DFT results

Compound  Space group  System  Method  Remark  Result  measured
alpha-cristobalite GeO₂  P4₁2₁2  -  MACE-MPA-0 (machine-learned potential)  -  volume 16 Å³/atom  GeO2 (P42/mnm): volume = 9.26 Å³/atom (diffraction)
PtCuAl4  I422  Sn substituting for Al, 1 in 16  PET-OMAD-S (machine-learned potential)  -  substitution energy 0.5 eV  -
Ge  Ia3̄  (110) surface plane, H-capped slab of thickness 4.9 Å  revPBE  -  electron affinity 3.5 eV  -
ordered In₀.₅Ga₀.₅S₀.₂₅Se₀.₇₅  Cm  two-dimensional crystal, 1 monolayer  PBE+D3(BJ)  -  electron effective mass 0.17 m_e  -
PtIrSi₂  Pmc2₁  -  optB88-vdW  doubtful: it includes the strain energy of another functional's geometry  formation energy -0.6 eV/atom  -
Ta₃LaO₉  C2/m  nitrogen on the oxygen site (NO) (site 2 of 7), substituted fraction x = 1/18  vdW-DF2  -  net spin moment of the cell 1 μB; largest spin moment on one atom 0.718 μB  -
1T-HfS2  P-3m1  sheet, 2 layers  PBEsol  -  hole mass (harmonic mean over directions) 0.239 m_e  -
InN  -  (101̄0)-oriented film, ≈12 Å thick, In → Al substitution at the outermost In sites  PBE  -  calculated band gap 0.5 eV  -
Janus PtSSe  P3m1  -  r²SCAN  doubtful  density of states within about 0.4 eV of the Fermi level 0.157 states/eV per atom  -
GeSb2Se4  R3m  sheet, 1 layer  rev-vdW-DF2  doubtful  ionization potential 5.0 eV  -
Hf₂LaKO₆  I4̄2m  (100) surface plane, t_film = 8.5 Å  r²SCAN  -  calculated smallest direct gap 4.179 eV  -
NbWGe2Si2  Amm2  (010) surface, 7.0 Å film  PBE  -  density of states within about 0.2 eV of the Fermi level 0.704 states/eV per atom  -